[MACE-MPA-0 (machine-learned potential)] LaNi3B2 (space group P6/mmm, No. 191): volume = 12.0 Å³/atom
[PBE] HgP2 (space group P43212): computed band gap = 1.15 eV
[PBEsol] Cd4SSe3 (space group Pm): formation energy = -0.57 eV/atom
[LDA] ZrWSn2Se4S4 (space group C2/m, No. 12), biaxial ε∥ = +1.5%, (100) plane: energy relative to the unstrained cell = 2.050 meV/atom, mean in-plane stress, positive in tension = 0.927 GPa
[PET-MAD-S 1.6 (machine-learned potential)] TiNbCuAl5 (space group P4/mmm, No. 123), biaxial ε∥ = +2%, (001) plane: energy relative to the unstrained cell = 9.500 meV/atom, mean in-plane stress, positive in tension = 4.776 GPa
[r2SCAN] ordered Hf0.5Ti0.5SSe, 2D sheet, +0.5% uniaxial strain along the shortest lattice vector: lattice constant a = 3.628 Å, lattice constant b = 6.229 Å, mean distance to the nearest neighbour = 2.504 Å, height between the outermost atoms = 2.975 Å, shortest distance from S to its first shell of neighbours = 2.451 Å, longest distance from S to its first shell of neighbours = 2.511 Å
[LDA] NiAg3 (space group P4/mmm): computed band gap = 0.00 eV
[MACE-MPA-0+D3(BJ) (machine-learned potential)] Ba2SrTi3O9 (space group Amm2, No. 38), +2.4% biaxial strain parallel to (001), zero out-of-plane strain: energy relative to the unstrained cell = 15.88 meV/atom, mean in-plane stress, positive in tension = 7.761 GPa
[PBE] Ir (space group Fd-3m, No. 227): density = 20.43 g/cm³, mean distance to the nearest neighbour = 2.696 Å, lattice constant a = 7.211 Å, shortest distance from Ir to another atom = 2.550 Å [lab value: Ir (Fm-3m): density = 22.4 g/cm³ (298 K, rounded value)]
[GW (G0W0 from PBE)] ordered Ga0.5Al0.5As (space group P3m1, No. 156): computed smallest direct gap = 1.518 eV
[PBE] HfS3, 2D sheet: ionization potential = 6.13 eV
[PBEsol+D3(BJ)] Ga2PAs (space group P3m1): computed band gap = 0.98 eV [lab value: Ga2PAs (alloy, F-43m): band gap = 2.0 eV (300 K)]
[rev-vdW-DF2] ZnMnO2 (space group P4mm, No. 99): formation energy = -1.21 eV/atom
[r2SCAN] Zr2CSi (space group Pmmn, No. 59): lattice constant a = 3.328 Å, lattice constant b = 5.168 Å, lattice constant c = 7.571 Å, density = 5.676 g/cm³, mean distance to the nearest neighbour = 2.383 Å, shortest distance from C to its first shell of neighbours = 2.299 Å
[PET-OMat-S (machine-learned potential)] MnP-type PdSi: formation energy = -0.53 eV/atom [lab value: formation enthalpy = -57.8 kJ/mol]
[PET-MAD-S 1.6 (machine-learned potential)] VW3 (space group Cmmm, No. 65), biaxial ε∥ = +1%, (001) plane: volume = 15.6 Å³/atom
[PBE+D3(BJ)] ordered In0.5Ga0.5S0.5Se0.5 (space group P-6m2, No. 187), +1.5% biaxial strain parallel to (0001), zero out-of-plane strain: lowest optical phonon at the zone centre (negative if imaginary) = 18.73 cm⁻¹
[PBE] Ir3Te5Se (space group Cm, No. 8), biaxial ε∥ = +1.6%, (010) plane: lattice constant a = 20.23 Å, lattice constant b = 3.980 Å, lattice constant c = 5.447 Å, density = 9.801 g/cm³, mean distance to the nearest neighbour = 2.635 Å, shortest distance from Ir to its first shell of neighbours = 2.566 Å
[MACE-MPA-0 (machine-learned potential)] NiAs2 (space group Fm-3m, No. 225), under uniaxial strain of +0.5% in the [110] direction: volume = 17.1 Å³/atom [lab value: unstrained NiAs2 (Pnnm): volume = 16.29 Å³/atom (diffraction)]
[HSE06] WSeTe, 2D sheet (remark: doubtful): electron affinity = 2.96 eV
[MACE-MPA-0 (machine-learned potential)] AuHgPb8 (space group C222, No. 21), biaxial ε∥ = -3%, (010) plane: energy relative to the unstrained cell = 2.701 meV/atom, mean in-plane stress, positive in tension = -0.519 GPa
[PBE+D3(BJ)] NbWSe2Te2 (space group P3m1, No. 156): volume = 22.6 Å³/atom
[HSE06] ZrHfO4 (space group C2/m): computed band gap = 5.80 eV
[PBE] Pb3ZrTi2O9 (space group P4mm, No. 99), +1.5% biaxial strain parallel to (001), zero out-of-plane strain: electron effective mass = 1.01 m_e